{"formula": "L1₁-ordered PtCu", "xc": "LDA", "volume [Å³/atom]": 13.0}
{"formula": "BaLaZnNbO₆", "sg": "P1", "case": "-2% [001] uniaxial strain", "xc": "HSE06", "computed smallest direct gap [eV]": 4.883}
{"formula": "Cu4Ge2Se3S3", "sg": "Pmm2", "case": "Pmm2 order with 56% unlike pairs", "xc": "PBEsol", "density of states within about 0.4 eV of the Fermi level [states/eV per atom]": 0.181}
{"formula": "Sc₄FeAl₃", "sg": "P4/mmm", "case": "under biaxial strain of +2.4% in the (001) plane", "xc": "revTPSS", "density of states within about 0.2 eV of the Fermi level [states/eV per atom]": 0.376}
{"formula": "CuCoBr₂I₂", "sg": "P1", "xc": "MACE-MPA-0 (machine-learned potential)", "elastic Debye temperature [K]": 98.97}
{"formula": "SnGe₅Se₅Te", "sg": "P2/m", "case": "at a pressure of 3 GPa", "xc": "r2SCAN", "longest distance from Te to its first shell of neighbours [Å]": 2.877, "change in volume [%]": -4.585}
{"formula": "SiI₃F", "sg": "Pnma", "case": "at a pressure of 4.5 GPa", "xc": "r2SCAN+D3(BJ)", "lattice constant a [Å]": 8.515, "lattice constant b [Å]": 10.41, "lattice constant c [Å]": 6.601, "density [g/cm³]": 4.858, "mean distance to the nearest neighbour [Å]": 2.071, "mean distance from the Si site to its first shell of neighbours [Å]": 1.587}
{"formula": "La2PdCdSb2O2", "sg": "P-4m2", "xc": "r2SCAN", "energy of formation [eV/atom]": -1.97}
{"formula": "K₂BiRuO₆", "sg": "Fm3̄m", "case": "with the lattice vectors of K₂NbRuO₆", "xc": "LDA", "net moment [μB/atom]": 0.25}
{"formula": "FeNiLi2", "sg": "P4mm", "xc": "LDA", "net moment [μB/atom]": 0.63}
{"formula": "In₂NAs", "sg": "R3m", "xc": "vdW-DF-cx", "remark": "doubtful", "mean Fermi velocity [10⁵ m/s]": 3.511}
{"formula": "CoNiCu", "sg": "P3m1", "case": "at a pressure of 4 GPa", "xc": "PBEsol+DMFT", "largest lasting moment of a d shell in the paramagnet [μB]": 0.877, "largest instantaneous moment of a d shell [μB]": 1.615, "mass enhancement of the quasiparticles": 2.256}
{"formula": "TaZrAl₄", "sg": "F4̄3m", "xc": "LDA", "energy of formation [eV/atom]": -0.36}
{"formula": "Ti2S3Te", "sg": "P3m1", "xc": "r2SCAN+D3(BJ)", "density of states within about 0.2 eV of the Fermi level [states/eV per atom]": 0.324}
{"formula": "Pb₃MgSe₄", "sg": "I4/mmm", "xc": "GFN1-xTB (tight binding)", "lowest optical phonon at the zone centre (negative if imaginary) [cm⁻¹]": 30.84}
{"formula": "zinc metavanadate (ZnV₂O₆)", "sg": "C2", "case": "-2% [100] uniaxial strain", "experiment": "ZnV2O6 (C2): optical gap = 2.09 eV (from a Tauc plot for an indirect gap, at an unstated temperature, by diffuse reflectance, on a powder)", "xc": "PBEsol", "remark": "doubtful", "computed band gap [eV]": 2.51}